Calculated properties

AuCaCdLa (F-43m, no. 216)
functional: r2SCAN meta-GGA
C44: 22.05 GPa
Hill-averaged Poisson ratio: 0.336
longitudinal sound velocity vl (polycrystalline): 3.267 km s⁻¹
transverse elastic wave velocity in the polycrystal: 1.624 km s⁻¹
Debye temperature from elastic constants: 181.2 K

Co2Pt (Fd-3m, no. 227)
functional: MACE-MPA-0 (machine-learned potential)
GH: 73.29 GPa
Hill-averaged Young's modulus: 198.3 GPa
C11: 303.4 GPa
C12: 186.2 GPa
C44: 85.10 GPa
Hill-averaged Poisson ratio: 0.353

ordered W0.5Mo0.5S1.5Se0.5, 2D sheet, -2% in-plane uniaxial strain perpendicular to the shortest lattice vector
functional: revTPSS
mh* (harmonic average over directions): 0.507 mₑ

Co2RuSi2 (R3m, no. 160)
functional: DFT (PBEsol)
volume: 11 Å³/atom

AlCr4Mo (F-43m, no. 216)
functional: PET-OMat-S (machine-learned potential)
longitudinal sound velocity vl (polycrystalline): 6.980 km s⁻¹
transverse elastic wave velocity in the polycrystal: 3.590 km s⁻¹
Debye temperature from elastic constants: 510.3 K

Nb3Ru2Mo3 (Immm)
functional: MACE-MPA-0 (machine-learned potential)
GH: 85.69 GPa
Hill-averaged Young's modulus: 233.0 GPa
Hill-averaged Poisson ratio: 0.359
longitudinal sound velocity vl (polycrystalline): 6.282 km s⁻¹
transverse elastic wave velocity in the polycrystal: 2.944 km s⁻¹
Debye temperature from elastic constants: 390.4 K

strontium manganese trioxide (SrMnO3) (R-3c, no. 167)
functional: LAK
remark: not the ground state
volume: 11 Å³/atom
measured: SrMnO3 (P63/mmc): volume = 11.64 Å³/atom (diffraction)

GaIn5N3Sb3 (P3m1, no. 156)
functional: DFT (PBEsol)
electronic density of states near the Fermi level (within about 0.4 eV): 0.337 states/eV per atom

GeSeTe (Immm, no. 71), P = 4.5 GPa
functional: r²SCAN+D3(BJ)
first-shell Te bond distance (max.): 2.569 Å
change in cell volume: -10.91 %

CdPb4Te5 (I4/mmm)
functional: HSE06 hybrid DFT
ΔEf: -0.4 eV/atom

B2 CoGa (Pm-3m), -1.5% biaxial strain in the (111) plane
functional: r²SCAN+rVV10
volume: 11 Å³/atom
measured: unstrained CoGa (Pm-3m): volume = 11.98 Å³/atom (diffraction)

ordered SnSe0.5Te0.5, 2D sheet, same cell size and shape as Ge2SeTe
functional: HSE12
remark: doubtful: this k-mesh is coarse for a metal
work function Φ: 3.3 eV

Al8AsN4P2Sb (Cm, no. 8)
functional: DFT (PBEsol)
ΔEf: -0.7 eV/atom

Ag2AuInSn4 (P-3m1, no. 164)
functional: r2SCAN meta-GGA
volume: 24 Å³/atom

SiSnTa3 (Cmmm, no. 65)
functional: HSE06 hybrid DFT
calculated energy gap: 0.0 eV

F3O3STl3 (R3, no. 146)
functional: HSE06 hybrid DFT
ΔEf: -1.4 eV/atom

SmPtGe (Cmcm)
functional: PET-OMat-S (machine-learned potential)
ΔEf: -1.0 eV/atom

FeGeIr2 (Fm-3m, no. 225)
functional: SevenNet-0 (machine-learned potential)
remark: without LO-TO splitting
highest optical phonon frequency at Γ: 196 cm⁻¹

Ga2Hg2Sr (P4/nmm, no. 129)
functional: BEEF-vdW
remark: doubtful
electronic density of states near the Fermi level (within about 0.2 eV): 0.355 states/eV per atom

ordered InP0.25As0.25Sb0.5 (I-42m, no. 121)
functional: LAK
calculated minimum direct energy gap: 0.428 eV

Al5W (R32, no. 155)
functional: HSEsol
calculated energy gap: 0.0 eV

Zr2Ir2Zn (P4/mbm)
functional: TM
remark: doubtful: it includes the strain energy of another functional's geometry
ΔEf: -0.5 eV/atom

MgMnSe2 (P-4m2, no. 115)
functional: DFT-LDA
maximum atom-resolved spin moment: 4.404 μ_B

4H-zinc monosulfide, [0001], [1-100] shear strain component = +3.6%
functional: PBE0
calculated minimum direct energy gap: 3.882 eV
measured: unstrained ZnS (4H, P63mc): band gap = 3.85 eV